formula, space group, case, lab value, functional, remark, result
ZrAu2Ga, I4/mmm, -, -, DFT-PBEsol, -, Debye temperature from elastic wave velocities 180.7 K
Nb2MoAl9, Fmmm, -, -, DFT-PBEsol, doubtful: the cell and its end members may not have kept one structure, "energy of mixing ΔE_mix (reference states: NbAl3 and MoAl3, both in space group I4/mmm) -3.665 meV atom⁻¹"
Cs3SeO4H, P-43m, -, -, HSE06+BSE, -, lowest direct exciton binding energy 0.739 eV; energy of the first bright exciton 3.322 eV; n_BSE(589 nm) 1.742
η-AuSn4, Ccce, uniaxial [001] strain of +1.6%, -, DFT-HSE06, -, density of electronic states g(E) within roughly 0.2 eV on either side of the Fermi level 0.395 states/eV per atom; strain energy 1.322 meV atom⁻¹; σ_uniaxial (tensile > 0) 1.104 GPa
L12 ZrPt3, -, -, volume = 15.88 Å³/atom (diffraction), DFT (LDA), -, volume 15.8 Å^3/atom
Sc2In2AlN5, R3m, -, -, DFT (LDA), doubtful: it includes the strain energy of another functional's geometry, E_f -1.19 eV per atom
Ga3As2Sb, Cm, -, -, DFT-PBEsol, -, volume 24.6 Å^3/atom
Hg3STe2, Cmc2_1, -, -, SG4, -, calculated band gap 0.00 eV
HfNb3C4, Pm-3m, -, -, DFT-PBEsol, -, minimum optical phonon frequency ω_min at the Γ point (imaginary modes negative) 185.1 1/cm; electron-phonon coupling strength λ 0.718; electron mean free path at 300 K 4.733 nm
CrMn2Ni, Fm-3m, biaxially strained by +1.2% in the (001) plane, -, DFT-PBEsol, doubtful, density of electronic states g(E) within roughly 0.2 eV on either side of the Fermi level 1.109 states/eV per atom; average electron speed at the Fermi level 2.012 10⁵ m/s; spin polarization near the Fermi level -55.07 %; largest on-site spin moment 2.429 μB; strain energy 1.191 meV atom⁻¹; mean in-plane normal stress in the tension-positive convention 1.597 GPa
Y3AgZn2, P4/mmm, -, -, DFT-PBEsol, without LO-TO splitting, highest Γ-point phonon frequency 151 1/cm
AlRhF6, R-3, -, -, DFT-PBEsol, -, E_f -2.50 eV per atom
Y5Ge, C2/m, -, -, PET-OMat-S (machine-learned potential), doubtful; without LO-TO splitting, highest Γ-point phonon frequency 209 1/cm
Co3GaAl2, P4/mmm, -, -, DFT-r2SCAN, -, density of electronic states g(E) within roughly 0.2 eV on either side of the Fermi level 0.463 states/eV per atom
Nb2RuAl3, R-3m, -, -, HISS, -, minimum optical phonon frequency ω_min at the Γ point (imaginary modes negative) 88.81 1/cm
Ba2SrMg, P4/mmm, on the lattice of Ba2SrZn, -, DFT-PBEsol, -, c-axis resistivity–mean free path product 45.30 10⁻¹⁶ Ω m²
MgTiIrPt, I-4m2, -, -, PBEsol+DMFT, -, calculated band gap 0.00 eV
BaCdPH, P63mc, -, -, DFT-PBEsol, -, electron band mass 0.37 m_0
Ba3Sc2S6, I4/mmm, -, -, PET-OMat-S (machine-learned potential), -, bulk modulus B 48 GPa
SnSiSSe3, P3m1, -, -, SCAN, doubtful: it includes the strain energy of another functional's geometry, E_f -0.34 eV per atom
Zn2Si2AsP3, C2, -, -, DFT-PBEsol, doubtful, ε(0) 12.9
Pt6Zn2N, P4/mmm, -, -, DFT-r2SCAN, -, E_f 0.03 eV per atom
TiTaMnNi, F-43m, +1% biaxial strain in the (001) plane, -, r²SCAN+SOC, -, calculated band gap 0.00 eV
Zr3GeSn2, P3m1, -, -, DFT-PBEsol, -, volume 24.5 Å^3/atom